Calculated properties

DFT-PBE predicts that diamond cubic Si in Fd-3m has a volume of 20.4 Å³/atom. As measured, it has a volume of 20.02 Å³/atom (diffraction). DFT-PBEsol predicts that H1 Mo1 in P42/mmc has a lattice constant a of 2.934 Å and a lattice constant c of 4.296 Å. DFT-r2SCAN predicts that the perovskite BaZrS3(100) surface (slab thickness = 7.1 Å) has a surface energy of 0.54 J/m2. r2SCANh predicts that a neutral Mo-on-S antisite in Mo1 S1 Se1 in P-3m1 (24-atom supercell, +3.6% in-plane biaxial strain, (0001)-oriented in the ordered crystal's frame) (remark: doubtful: the cells may differ in a second way, such as a distortion that only some of them made, so their differences needn't come from the stated change) has a theoretical widest gap near the Fermi level of 0.598 eV and a theoretical gap between filled and empty levels of 0.598 eV. In the lab, Mo1 S1 Se1 (P3m1) shows an optical gap of 1.68 eV (film, 1 layer, photoluminescence). DFT-PBE predicts that the (010) surface of Ta3CN2 in Ama2 (9.0 Å film) (remark: doubtful: it includes the strain energy of another functional's geometry) has a surface energy of 3.53 J/m2. PET-OMAD-S (machine-learned potential) gives ordered Ga0.5Al0.5Sb0.75P0.25 in P3m1 a shear modulus (Hill average) of 28.63 GPa, a Young's modulus (Hill average) of 73.26 GPa, an elastic constant C11 of 95.20 GPa, an elastic constant C12 of 39.81 GPa, an elastic constant C13 of 28.13 GPa and an elastic constant C33 of 115.7 GPa. DFT (LDA) predicts that Si3CSn2 in P3m1 has a density of states within about 0.4 eV of the Fermi level of 0.139 states/eV per atom. PBE+D3(BJ) gives a neutral Cd monovacancy (site 4 of 5) in Cd5 Hg1 S6 in P3m1 (36-atom supercell, elemental reference states) (remark: doubtful: it includes the strain energy of another functional's geometry) a defect formation energy of 3.66 eV. r2SCAN+D3(BJ) predicts that P substituting for Se (next to 3 Hf) in HfTaSe4 in P-3m1 (1 in 16) has a substitution energy of 1.82 eV. rev-vdW-DF2 gives a Te atom occupying a S lattice site in S1 Se3 Ta1 W1 in P3m1 (on 1 of 4 sublattice sites) a density of states within about 0.4 eV of the Fermi level of 0.356 states/eV per atom. DFT-PBE predicts that ordered Si0.875Ge0.125 in Cm has a density of 2.677 g/cm³, a mean distance to the nearest neighbour of 2.372 Å, a lattice constant a of 14.46 Å, a lattice constant b of 3.883 Å, a lattice constant c of 6.713 Å and a β of the conventional cell of 117.6 °. r2SCAN+rVV10 predicts that ordered Al0.625In0.125Ga0.25P0.75As0.25 in P1 has a theoretical widest gap near the Fermi level of 1.807 eV and a theoretical gap between filled and empty levels of 1.807 eV.